the AlCHfNb(11-20) surface (space group No. 164) (4.8 Å thick film) was studied in PBE, where its surface energy equals 2.36 J/m².
Within PBEsol, the Ba_Sr defect in monazite-type CrO4Sr (1 in every 4 substituted) is found to have a substitution energy of -0.01 eV.
Experimentally, Cl2Zn (I-42d) has a = 5.4, c = 10.35 Å (X-ray diffraction) and a density of 2.91 g/cm³ (α). alpha-Cl2Zn was studied in PBE, where its lattice constant a equals 5.768 Å, its lattice constant c equals 10.10 Å, its density equals 2.694 g/cm³, its mean distance to the nearest neighbour equals 2.298 Å and its shortest distance between two atoms equals 2.298 Å.
Within PBEsol, the Ti_Sc defect in AlO3Sc (space group No. 161) (1 in every 8 substituted) is found to have a lattice constant a of 5.059 Å, a lattice constant c of 13.17 Å, a mean distance from the doped site to its 6 nearest neighbours of 2.069 Å and a change in volume per atom of -0.225 %.
Within LDA, the P_S defect (next to 2 Zr) in CaS3Zr (space group No. 62) (1 in every 24 substituted) (remark: doubtful: the moment doesn't fit the electron count, so bands are partly filled on this k-mesh) is found to have a net spin moment of the cell of 0.778 μB and a largest spin moment on one atom of 0.411 μB.
The Hg_Au defect in AuCuSn2 (space group No. 164) (with 25% mercury) was studied in PBE (remark: doubtful: differences from other cells or methods may come from unequal k-meshes, smearings or other settings), where its density of states within about 0.4 eV of the Fermi level equals 0.360 states/eV per atom.
Within LDA, GeO4Sn (space group No. 31) is found to have a volume of 10.4 Å³ per atom.
Within vdW-DF-C09, a free-standing 2D crystal of MgO4Sn3 (space group No. 107) (2-layer) (remark: doubtful) is found to have an electron affinity of 3.32 eV.
Cd3SeTe3Zn (space group No. 160) was studied in r²SCAN+D3(BJ), where its volume equals 31.3 Å³ per atom.
A (001) film of InTe (about 9 Å thick, with Zn for the outermost In) was studied in AM05, where its work function equals 4.42 eV.
Within SevenNet-l3i5 (machine-learned potential), the P_Mn^0 defect in FeMnP2 (space group No. 31) (supercell size: 32 atoms, reference: pure elements) is found to have a formation energy of 2.00 eV.
Within rVV10, MoSe4Zr (space group No. 187) (remark: doubtful) is found to have a density of states within about 0.4 eV of the Fermi level of 0.264 states/eV per atom.